Simulation summary

Formula & Symmetry & Case & experimental value & Functional & Result \\
\hline
MnAgLi₂Cl₆ & P1, no. 1 & - & - & r2SCAN & unit cell dimension a 6.271 Å; lattice parameter b 6.352 Å; c lattice constant 6.808 Å \\
Al₂Mo₃C & P4₁32, no. 213 & cadmium substitutional on aluminum (Cd_Al), 1 in 8 & - & r2SCAN & unit cell dimension a 6.883 Å; mean dopant-site bond length (CN = 12) 2.872 Å; relative change in volume per atom 1.311 % \\
Zn₅HgSe₃Te₃ & Cm, no. 8 & - & - & r2SCAN & unit cell dimension a 15.62 Å; lattice parameter b 4.213 Å; c lattice constant 10.10 Å \\
calcium-intercalated graphite (CaC₆) & - & - & a = 4.324 Å (polycrystal, X-ray diffraction) & r2SCAN & unit cell dimension a 4.329 Å; c lattice constant 13.38 Å; mass density 2.573 g/cm^3; mean nearest-neighbour (NN) spacing 1.616 Å; min. internuclear distance 1.443 Å \\
CrScNa₂O₄ & P2/m, no. 10 & - & - & r2SCAN & unit cell dimension a 5.281 Å; lattice parameter b 3.076 Å; c lattice constant 5.646 Å \\
La₂AsBi & C2/m, no. 12 & - & - & PBEsol & unit cell dimension a 6.344 Å; lattice parameter b 6.338 Å; c lattice constant 6.352 Å; mass density 7.304 g/cm^3; mean nearest-neighbour (NN) spacing 3.169 Å; mean Bi–neighbor distance (6 nearest neighbors) 3.172 Å \\
SnGa₅Sr₃Ba₂ & P6̄m2, no. 187 & antimony substitutional on tin (Sb_Sn), 1 in 4 & - & r2SCAN & unit cell dimension a 5.858 Å; c lattice constant 10.69 Å; mean dopant-site bond length (CN = 5) 3.454 Å; relative change in volume per atom -0.127 % \\
MnN (manganese mononitride) & I4/mmm, no. 139 & oxygen substitutional on nitrogen (O_N), 1 in 16 & - & PBEsol & unit cell dimension a 2.905 Å; c lattice constant 4.052 Å; mean dopant-site bond length (CN = 6) 2.143 Å; relative change in volume per atom 0.589 % \\
AgYLaMg & P4mm, no. 99 & - & - & r2SCAN & unit cell dimension a 3.794 Å; c lattice constant 7.619 Å \\
ordered Hf₀.₅Ti₁.₅CN & P4mm, no. 99 & - & - & r2SCAN & unit cell dimension a 3.102 Å; c lattice constant 8.695 Å; mass density 7.423 g/cm^3; mean nearest-neighbour (NN) spacing 2.117 Å; min. internuclear distance 2.054 Å \\
Ga₅InP₄As₂ & Cm, no. 8 & - & - & r2SCAN & unit cell dimension a 14.73 Å; lattice parameter b 3.941 Å; c lattice constant 9.420 Å \\
ReCs₃O₅ & Cmcm, no. 63 & - & - & HSE06 & unit cell dimension a 9.763 Å; lattice parameter b 8.976 Å; c lattice constant 9.114 Å \\